Simulation summary

Compound  Symmetry  Case  Functional  Remark  Result  lab value
Mg2TaO3  P-3m1, No. 164  -  r2SCAN  -  average volume per atom 9.7 Å^3/atom  -
Ti2Ta2W2C3  C2/m, No. 12  -  optB88-vdW  doubtful: it includes the strain energy of another functional's geometry  E_form -0.58 eV per atom  -
PtCoO2  R-3m, No. 166  shear strain of +1.12% between the [1-100] and [0001] directions  optB86b-vdW  -  near-Fermi-level density of states (DOS, window half-width ≈ 0.2 eV) 0.205 states/eV per atom; average Fermi velocity 5.619 10⁵ m/s  -
CoNiAl3  Imm2, No. 44  biaxial ε∥ = +0.5%, (100) plane  PBEsol  -  near-Fermi-level density of states (DOS, window half-width ≈ 0.2 eV) 0.611 states/eV per atom; energy relative to the unstrained structure 0.501 meV/atom; average in-plane stress (σxx + σyy)/2 (tensile > 0) 1.316 GPa  -
Fe2CoMn3  P2/m, No. 10  -  PBEsol  not the ground state; doubtful  average volume per atom 10.1 Å^3/atom  -
Eu2O2Te  P-3m1, No. 164  -  LDA (VWN)  -  net magnetic moment μ 2.51 μ_B/atom  -
Sc2AgGa2  P4/mbm  -  PBEsol  -  bulk elastic modulus 92 GPa  -
Cd4Zn3S2Se5  R3m, No. 160  -  PET-OMat-S (machine-learned potential)  without LO-TO splitting  top zone-centre optical mode 237 cm^-1  -
SrAl2O4  P2_1, No. 4  -1.5% biaxial strain parallel to (010), zero out-of-plane strain  revM11  -  calculated minimum direct energy gap 11.75 eV; median optical transition energy 19.48 eV  unstrained SrAl2O4 (P21): band gap = 6.5 eV
Fr3RbAu4  Pmmm, No. 47  -  PET-MAD-S 1.6 (machine-learned potential)  -  E_form -0.23 eV per atom  -
Mg2ZnSnO4  C2/m  -  HSE06  doubtful: the result may have an error that comes from the set-up or the analysis  reflectivity at 589 nm 31.21 %  -
NiB4  R-3m  -1.6% biaxial strain in the (0001) plane  OFR2  -  average volume per atom 7.2 Å^3/atom  -
stannite-type CuMn2InSe4  I-42m, No. 121  ε_[110] = -1%, uniaxial  MACE-MPA-0 (machine-learned potential)  -  average volume per atom 25.6 Å^3/atom  -
orthorhombic BeSiN2  -  uniaxial [010] strain of -2.4%, laterally clamped  HSE06@PBE  -  calculated VBM–CBM gap 6.32 eV  -
CdGePSb  C2, No. 5  -  PBEsol  -  calculated VBM–CBM gap 0.00 eV  -
Mg3SnSeTe3  R3m, No. 160  -  MACE-MPA-0 (machine-learned potential)  -  GH 23.02 GPa; Young's modulus E in the Hill approximation 58.46 GPa; C11 70.82 GPa; C12 27.85 GPa; C13 28.03 GPa; C33 71.20 GPa  -
MgPt5Pd2  I4/mmm, No. 139  -  r2SCAN  -  E_form -0.35 eV per atom  -
Ga2BiSbO8  Immm, No. 71  -  revTPSS  doubtful: the gap is so narrow that the bands may be crossed or inverted  calculated minimum direct energy gap 0.117 eV  -
V2TiSi2C5  P3m1, No. 156  biaxial ε∥ = +1%, (0001) plane  PBEsol  -  average volume per atom 11.3 Å^3/atom  -
B2 IrAl  Pm-3m, No. 221  -  PBEsol  -  near-Fermi-level density of states (DOS, window half-width ≈ 0.2 eV) 0.313 states/eV per atom; average Fermi velocity 4.156 10⁵ m/s  -
Cr3Pd  Pm-3n, No. 223  -  PET-OMat-S (machine-learned potential)  -  bulk elastic modulus 110 GPa  -
TiTaNiSi5  P4/mmm, No. 123  -  r2SCAN  -  calculated VBM–CBM gap 0.00 eV  -
MgPbSSe  P-6m2  -  PBEsol  -  average volume per atom 23.0 Å^3/atom  -
C8H18N2O4  C2/m  at 3 GPa  HSE06+D3(BJ)  without LO-TO splitting  top zone-centre optical mode 3204 cm^-1  -